First-principles data

lanthanum platinum silicide (LaPtSi₃) (I4mm), on the lattice of LaPtGe3
functional: r²SCAN
remark: without LO-TO splitting
highest-frequency Γ mode without LO–TO splitting: 332 cm⁻¹

In₃BN₂As₂ (Cm)
functional: GGA-PBEsol
N(E) within ~0.2 eV of E_F: 0.139 states/eV per atom
Hill shear modulus: 35.59 GPa
isotropic Young's modulus in the Voigt–Reuss–Hill (VRH) scheme: 94.39 GPa
polycrystalline Poisson's ratio ν (Hill average): 0.326
longitudinal acoustic velocity (polycrystalline average): 4.720 km s⁻¹
isotropic aggregate V_S: 2.398 km s⁻¹

YNbGe (P4/nmm)
functional: GGA-PBEsol
frequency of the lowest Γ-point optical mode (negative values denote imaginary frequencies): 110.8 cm⁻¹

barium strontium calcium fluoride (BaSrCaF₆) (Imm2)
functional: evGW0@r²SCAN
computed energy gap: 10.5 eV

barium oxide (BaO) (P6₃mc)
functional: r²SCAN+D3(BJ)-ATM
frequency of the lowest Γ-point optical mode (negative values denote imaginary frequencies): 42.42 cm⁻¹
average electronic part of the relative permittivity: 3.645
long-wavelength index of refraction (isotropic average): 1.909
birefringence Δn (n_e − n_o): 0.028
expt.: BaO (Fm-3m): electronic permittivity = 3.9 (from n squared), refractive index = 1.98 (at 589.3 nm, 293 K)

In₅P₃Sb₂ (I-4m2)
functional: PET-OMat-S (machine-learned potential)
C44: 32.26 GPa
polycrystalline Poisson's ratio ν (Hill average): 0.283
Vickers hardness (empirical model): 3.628 GPa
longitudinal acoustic velocity (polycrystalline average): 3.983 km s⁻¹
isotropic aggregate V_S: 2.192 km s⁻¹
Debye temperature from elastic constants: 233.5 K

chalcopyrite CuBS₂, +3% biaxial strain in the (110) plane, other dimensions held
functional: evGW0@r²SCAN
computed min. direct gap: 2.610 eV
expt.: unstrained CuBS2 (I-42d): band gap = 3.61 eV (powder, UV-Vis diffuse reflectance)

Ga2AlAs3 (P63mc)
functional: HSE
mean atomic volume: 23 Å³ per atom

cesium potassium tin oxide (CsKSn₂O₃) (C2)
functional: MACE-MPA-0+D3(BJ) (machine-learned potential)
frequency of the lowest Γ-point optical mode (negative values denote imaginary frequencies): 44.76 cm⁻¹

CuFe2IO6 (R3)
functional: SevenNet-0 (machine-learned potential)
remark: doubtful: the cell is unstable against strain in DFT
bulk modulus: 86 GPa

scheelite-type ScVO₄, +0.75% biaxial strain in the (001) plane
functional: GGA-PBEsol
low-frequency dielectric constant: 24

zinc-blende BeSe (F-43m)
functional: GGA-PBEsol
mean atomic volume: 17 Å³ per atom

cesium lead bromide (CsPbBr₃) (R-3c), +3% biaxial strain in the (0001) plane
functional: GW (G0W0 from r²SCAN)
computed min. direct gap: 3.378 eV

intermetallic MgYCu₂Ga₂ (P-3m1)
functional: WC
N(E) within ~0.2 eV of E_F: 0.492 states/eV per atom

L12 Ni₃Si, +2% uniaxial strain along [110]
functional: GGA-PBEsol
computed energy gap: 0.0 eV
expt.: unstrained Ni3Si (Pm-3m): band gap = 0 eV (metallic, no gap)

intermetallic Ca₂AgAu (Amm2)
functional: HSEsol+SOC
N(E) within ~0.2 eV of E_F: 0.477 states/eV per atom
average electron speed at the Fermi level: 5.916 10⁵ m/s

InHCl (I4/mmm)
functional: PET-MAD-S 1.6 (machine-learned potential)
formation enthalpy: -0.6 eV/atom

mercury hafnium chloride (HgHfCl₆) (R-3)
functional: r²SCAN+D3(BJ)-ATM
directionally averaged hole effective mass (harmonic mean): 2.098 mₑ

hafnium zirconium nitride (HfZrN₂) (I4₁/amd)
functional: HSE
N(E) within ~0.2 eV of E_F: 0.262 states/eV per atom

SnPt4S3Se7 (P3m1)
functional: vdW-DF3-opt2
N(E) within ~0.4 eV of E_F: 0.242 states/eV per atom

intermetallic Ti₂Cr (Cmcm), at 8 GPa
functional: HSE12
frequency of the lowest Γ-point optical mode (negative values denote imaginary frequencies): 98.40 cm⁻¹

cesium vanadium nitride (CsVN₂) (Fd-3m)
functional: HSE
frequency of the lowest Γ-point optical mode (negative values denote imaginary frequencies): 90.18 cm⁻¹

Sn₄Se₃Te (R-3m), on the lattice of Pb4Se3Te
functional: r²SCAN
mean distance to the closest neighbouring atom: 3.115 Å
mean bond length between the Sn site and its 6 nearest neighbours: 3.134 Å

intermetallic Co₂NiAl₃ (P4/mmm)
functional: HSE
formation enthalpy: -0.5 eV/atom